MACE-MPA-0 (machine-learned potential) predicts that orthorhombic TiAlN2 (#59) has an atomic volume of 10.6 A^3/atom.
GGA-PBEsol predicts that hexagonal Nb2V3N5 (#187) has an atomic volume of 9.3 A^3/atom.
r²SCAN predicts that In3Al2As2Sb3 (R3m) has an atomic volume of 30.1 A^3/atom.
PET-OMat-S (machine-learned potential) gives monoclinic AgCuCd4 (#12) an atomic volume of 19.2 A^3/atom.
rev-vdW-DF2 gives trigonal Ga2Zn2O5 (#164) an atomic volume of 10.5 A^3/atom.
GGA-PBEsol gives cubic IrIn4 (#229) an atomic volume of 23.9 A^3/atom.
r²SCAN gives triclinic AlAsSSe3 (#1) (-0.8% [010] uniaxial strain) an atomic volume of 27.0 A^3/atom.
rVV10 gives tetragonal MgSn3O4 (#107) an atomic volume of 18.2 A^3/atom.
HSE06+D3 gives Mo3S4Se2 (Cm) (+1.5% biaxial strain in the (001) plane) an atomic volume of 18.8 A^3/atom.
GGA-PBEsol gives tetragonal BaRhPb3 (#107) an atomic volume of 28.4 A^3/atom.
r²SCAN predicts that hexagonal Pd5AuSn3 (#193) (at 7.5 GPa) has an atomic volume of 16.4 A^3/atom.
r²SCAN predicts that stannite-type Cu2HgSiTe4 has an atomic volume of 28.0 A^3/atom.
Stillinger-Weber (force field) gives orthorhombic ordered Cd0.5Zn0.5Se0.25Te0.75 (#42) (atomic ordering with Fmm2 symmetry) an atomic volume of 29.5 A^3/atom.
MACE-MPA-0 (machine-learned potential) gives rhombohedral ordered Mg0.5Cd0.5SnO3 (#146) an atomic volume of 12.5 A^3/atom.
r²SCAN gives cubic Sc3PbO (#221) an atomic volume of 17.8 A^3/atom.
r²SCAN predicts that rock-salt VN (#225) (at 12 GPa) has an atomic volume of 8.4 A^3/atom. Measurements on VN (Fm-3m) at ambient pressure find a volume of 8.82 Å³/atom (293 K, diffraction).
r²SCAN predicts that tetragonal Al3Sc2In2N7 (#139) (-1.5% biaxial strain parallel to (001)) has an atomic volume of 10.5 A^3/atom.
rigid-ion Morse (force field) predicts that tetragonal Ca2ZrO4 (#139) has an atomic volume of 14.6 A^3/atom.
GGA-PBEsol predicts that HfNb3O8 (R-3m) (-1% biaxial strain in the (0001) plane) has an atomic volume of 10.2 A^3/atom.
GGA-PBEsol predicts that orthorhombic Be2HgSSe2 (#36) has an atomic volume of 19.1 A^3/atom.
r²SCAN gives Ga4B3N6Sb (R3m) an atomic volume of 10.7 A^3/atom.
rev-vdW-DF2 predicts that Pt5SSe4Te5 (P3m1) has an atomic volume of 22.3 A^3/atom.
rev-vdW-DF2 gives orthorhombic ZrSnSe4 (#44) an atomic volume of 26.2 A^3/atom.
GGA-PBEsol gives trigonal Ni2Au3CuSn6 (#163) an atomic volume of 19.5 A^3/atom.
HSE06+D3 gives monoclinic Sb2AsS2 (#12) (+1.5% biaxial strain parallel to (001)) an atomic volume of 24.5 A^3/atom. As measured, unstrained Sb2AsS2 (C2/m) has a volume of 24.04 Å³/atom (diffraction).
r²SCAN+D3(BJ) predicts that orthorhombic ZrSPo (#62) (+2% [100] uniaxial strain) has an atomic volume of 28.7 A^3/atom.
r²SCAN+rVV10 predicts that C22H24Te4 (P-1) has an atomic volume of 11.3 A^3/atom.
r²SCAN gives rhombohedral Zn3InBiSe6 (#146) an atomic volume of 27.0 A^3/atom.
HSE06+D3 gives CSe2 (Pa-3) an atomic volume of 34.5 A^3/atom.
GGA-PBEsol predicts that monoclinic SrCF (#12) (-1.5% biaxial strain parallel to (001)) has an atomic volume of 17.0 A^3/atom.
r²SCAN predicts that monoclinic Mn2FePtNi8 (#8) (+1.6% biaxial strain parallel to (100)) has an atomic volume of 11.8 A^3/atom.
CHGNet 0.3.0 (machine-learned potential) predicts that monoclinic AgGe2Te3 (#15) has an atomic volume of 26.6 A^3/atom.